Calculated properties

Calculations on Cu3Au-type Mg₃In with PET-MAD-S 1.6 (machine-learned potential) (remark: without LO-TO splitting) yield a top zone-centre optical mode of 249 cm^-1.

With GFN1-xTB (tight binding), we obtain for monoclinic GeSi₂ in C2/m (uniaxial [100] strain of +1.2%) (remark: without LO-TO splitting) a top zone-centre optical mode of 429 cm^-1.

Calculations on 15R-silicon carbide (+2.4% equibiaxial strain in (0001)) with GGA-PBEsol (remark: without LO-TO splitting) yield a top zone-centre optical mode of 899 cm^-1. As measured, unstrained SiC (15R, R3m) has a highest zone-centre phonon of 965 cm⁻¹ (Raman).

With GGA-PBEsol, we obtain for trigonal PbSi₇C₈ in P3m1 (P = 10 GPa) (remark: without LO-TO splitting) a top zone-centre optical mode of 977 cm^-1.

Calculations on MgCdS2 in R3m (-3% biaxial strain in the (10-10) plane) with GGA-PBEsol (remark: without LO-TO splitting) yield a top zone-centre optical mode of 353 cm^-1.

Calculations on tetragonal ordered Cd₀.₈Hg₀.₂Se in I4̄ with Stillinger-Weber (force field) (remark: without LO-TO splitting) yield a top zone-centre optical mode of 254 cm^-1.

With SevenNet-0 (machine-learned potential), we obtain for orthorhombic Nb₂ZrO₆ in Immm (remark: without LO-TO splitting) a top zone-centre optical mode of 521 cm^-1.

Calculations on orthorhombic InBAsP in Pmm2 with LDA (remark: without LO-TO splitting) yield a top zone-centre optical mode of 612 cm^-1.

With MACE-MPA-0 (machine-learned potential), we obtain for trigonal Mg₄SSeTe₂ in P3m1 (remark: without LO-TO splitting) a top zone-centre optical mode of 340 cm^-1.

Calculations on MgAgAs-type ScAuSn (uniaxial ε_[001] = +3%, ε⊥ = 0) with r²SCAN (remark: without LO-TO splitting) yield a top zone-centre optical mode of 198 cm^-1.

With rVV10, we obtain for 2H-molybdenum ditelluride (uniaxial [11̄00] strain of +3.6%) (remark: without LO-TO splitting) a top zone-centre optical mode of 270 cm^-1. When unstrained MoTe2 (P63/mmc) is measured, the highest zone-centre phonon is 290 cm⁻¹ (micro-Raman).

Calculations on trigonal VZrCN in P3m1 with SevenNet-0 (machine-learned potential) (remark: without LO-TO splitting) yield a top zone-centre optical mode of 591 cm^-1.

With GGA-PBE, we obtain for Mg2TiGeO6 in R3 (remark: without LO-TO splitting) a top zone-centre optical mode of 679 cm^-1.

Calculations on hexagonal WTaSi₂ in P6̄m2 with GGA-PBEsol (remark: without LO-TO splitting) yield a top zone-centre optical mode of 424 cm^-1.

Calculations on wurtzite boron phosphide in P6₃mc ((0001) biaxial strain, ε∥ = +1%, ε⊥ = 0) with PET-OMat-S (machine-learned potential) (remark: without LO-TO splitting) yield a top zone-centre optical mode of 782 cm^-1. Experiment gives unstrained BP (zinc blende, F-43m) a highest zone-centre phonon of 794 cm⁻¹ (300 K, Raman scattering).

With r²SCAN, we obtain for C40 CrSi2 in P6222 (at 4.5 GPa) (remark: without LO-TO splitting) a top zone-centre optical mode of 506 cm^-1. Measurements on CrSi2 (P6222) find a highest zone-centre phonon of 456 cm⁻¹ (the highest Raman-active mode, at 295 K, by Raman spectroscopy, on a single crystal).